{"compound": "hexagonal AsCaGaO", "space_group": "P6₃mc, No. 186", "method": "MS-PBEl", "mean atomic volume [Å3/atom]": 20}
{"compound": "Y3Pd2Cu", "space_group": "P4/mmm", "method": "SG4", "mean atomic volume [Å3/atom]": 21}
{"compound": "trigonal S₂Se₂SnTa", "space_group": "P3m1, No. 156", "method": "rVV10", "enthalpy of formation [eV atom⁻¹]": -0.5}
{"compound": "RbAg3Te2", "space_group": "P-3m1", "system": "+1.6% biaxial strain in the (0001) plane", "method": "r²SCAN+D4", "strain-induced change in total energy [meV/atom]": 1.292, "average in-plane normal stress (+ tensile, − compressive) [GPa]": 0.353}
{"compound": "tetragonal Cd₂MgS₂Se", "space_group": "I4̄m2, No. 119", "system": "+1.6% equibiaxial strain in (001)", "method": "DFT-r2SCAN", "ε_⊥ (normal to the (001) plane) [%]": -2.503}
{"compound": "orthorhombic Ge₃Si₇", "space_group": "Imm2, No. 44", "method": "DFT-HSE06", "mean atomic volume [Å3/atom]": 21}
{"compound": "spinel MgV2O4", "space_group": "Fd-3m", "system": "+1.6% uniaxial strain along [001], other dimensions held", "method": "r²SCAN+rVV10", "remark": "not the ground state", "net magnetization [Bohr magnetons per atom]": 0.6}
{"compound": "SrMgPt2Si2", "space_group": "P-3m1", "method": "DFT-PBEsol", "enthalpy of formation [eV atom⁻¹]": -0.9}
{"compound": "cubic CuRhScZn", "space_group": "F4̄3m, No. 216", "method": "DFT (LDA)", "DOS within ~0.2 eV of E_F [states/eV per atom]": 0.568, "avg. Fermi velocity v_F [10⁵ m/s]": 5.023}
{"compound": "tetragonal AlBaCdPt₂", "space_group": "I4̄m2, No. 119", "system": "in the unit cell of BaCdPt₂In", "method": "DFT-PBEsol", "remark": "doubtful: it relaxed to a cell whose proportions differ from the given one's by over 8%", "DOS within ~0.2 eV of E_F [states/eV per atom]": 0.473}
{"compound": "monoclinic Cd₂S₃SeZn₂", "space_group": "Pm, No. 6", "system": "in the unit cell of Mg₂Zn₂S₃Se", "method": "DFT-r2SCAN", "average distance from each atom to its closest neighbor [Å]": 2.355, "average nearest-neighbor distance at the 4-coordinate Cd site [Å]": 2.503}
{"compound": "orthorhombic Ni₄PbSc", "space_group": "Cmmm, No. 65", "method": "r²SCAN+rVV10", "remark": "doubtful: it includes the strain energy of another functional's geometry", "enthalpy of formation [eV atom⁻¹]": -0.1}
{"compound": "monoclinic Hf₂Ir₆Sc₃Zr", "space_group": "C2/m, No. 12", "method": "DFT-r2SCAN", "enthalpy of formation [eV atom⁻¹]": -1.1}
{"compound": "Ag2AlBS4", "space_group": "I-4", "method": "DFT-r2SCAN", "wavenumber of the lowest-lying optical phonon at the Brillouin zone centre (negative if imaginary) [cm⁻¹]": 37.35, "average electronic part of the relative permittivity": 6.058, "long-wavelength refractive index n_∞ averaged over polarisation directions": 2.461, "linear birefringence (e-ray index minus o-ray index)": -0.098}
{"compound": "rock-salt LuSe", "space_group": "Fm3̄m, No. 225", "method": "DFT-HSE06", "calculated E_gap [eV]": 0.0}
{"compound": "Rh4CuAl5", "space_group": "P4/mmm", "method": "DFT-r2SCAN", "basal-plane resistivity due to electron-phonon scattering at 300 K [uOhm cm]": 5.560, "c-axis resistivity due to electron-phonon scattering at 300 K [uOhm cm]": 5.859, "electron-phonon coupling strength λ": 0.126, "mean free path l_e of conduction electrons at 300 K [nm]": 44.82}
{"compound": "rhombohedral SeSiY₂", "space_group": "R3̄m, No. 166", "method": "DFT-HSE06", "DOS within ~0.2 eV of E_F [states/eV per atom]": 0.138}
{"compound": "rhombohedral As₂In₅NP₂", "space_group": "R3m, No. 160", "system": "(0001) biaxial strain, ε_∥ = -2.4%, ε_⊥ = 0", "method": "DFT-r2SCAN", "average distance from each atom to its closest neighbor [Å]": 2.428, "shortest bond length from As to its first coordination sphere [Å]": 2.546, "longest center-to-vertex distance in the As coordination polyhedron [Å]": 2.596}
{"compound": "tetragonal HfIn₂Zn", "space_group": "I4̄m2, No. 119", "method": "HISS", "DOS within ~0.2 eV of E_F [states/eV per atom]": 0.494, "avg. Fermi velocity v_F [10⁵ m/s]": 6.901, "G_VRH [GPa]": 52.30, "isotropic Young's modulus in the Voigt–Reuss–Hill (VRH) scheme [GPa]": 131.8, "elastic stiffness constant C11 [GPa]": 146.0, "elastic stiffness constant C12 [GPa]": 88.20}
{"compound": "orthorhombic SiSn", "space_group": "Pmma, No. 51", "method": "GFN1-xTB (tight binding)", "mean atomic volume [Å3/atom]": 27}
{"compound": "antifluorite CMg₂", "method": "DFT-r2SCAN", "lattice parameter a [Å]": 5.422, "theoretical density [g/cm3]": 2.526, "average distance from each atom to its closest neighbor [Å]": 2.348, "expt.": "density = 2.503 g/cm³ (cubic)"}
{"compound": "Y2TaNbSi2", "space_group": "P-4m2", "method": "PET-OMat-S (machine-learned potential)", "remark": "without LO-TO splitting", "highest-frequency Γ mode without LO–TO splitting [cm⁻¹]": 299}
{"compound": "monoclinic GeSi₃", "space_group": "P2/m, No. 10", "system": "(010) biaxial strain, ε_∥ = -1.5%, ε_⊥ = 0", "method": "DFT-PBEsol", "remark": "without LO-TO splitting", "highest-frequency Γ mode without LO–TO splitting [cm⁻¹]": 511, "expt.": "Si0.75Ge0.25 (diamond-type random alloy, Fd-3m): highest zone-centre phonon = 502 cm⁻¹ (film, 300 K, Raman scattering)"}
{"compound": "alpha-Pt₂Si", "method": "DFT (LDA)", "wavenumber of the lowest-lying optical phonon at the Brillouin zone centre (negative if imaginary) [cm⁻¹]": 137.0}